Computed values

Task: estimate the GGA-PBEsol result for Mn₃Co₃Pt₂Ni₂ (P4mm, no. 99).
Answer: ΔEf 0.00 eV/atom

Q: What does GGA-PBEsol give for BiSbO₄ (Cmmm, no. 65)?
A: The V/N is 14.3 Å^3/atom.
Experiment gives BiSbO4 (C2/c) a volume of 12.86 Å³/atom (293 K, diffraction).